Simulation summary

| Formula | Symmetry | Case | Functional | Volume [Å³/atom] | experimental value |
|---|---|---|---|---|---|
| RhBiSe | P213 | - | SevenNet-l3i5 (machine-learned potential) | 21.7 | - |
| rhombohedral Sb2Se2Te | R3m | - | PET-OMat-S+D3(BJ) (machine-learned potential) | 28.1 | volume = 28.79 Å³/atom (diffraction) |
| monoclinic C8H2F4O4 | C2/m | P = 4.5 GPa | r2SCAN+D4 | 9.7 | - |
| orthorhombic InB3N3P | Amm2 | - | DFT-r2SCAN | 14.5 | - |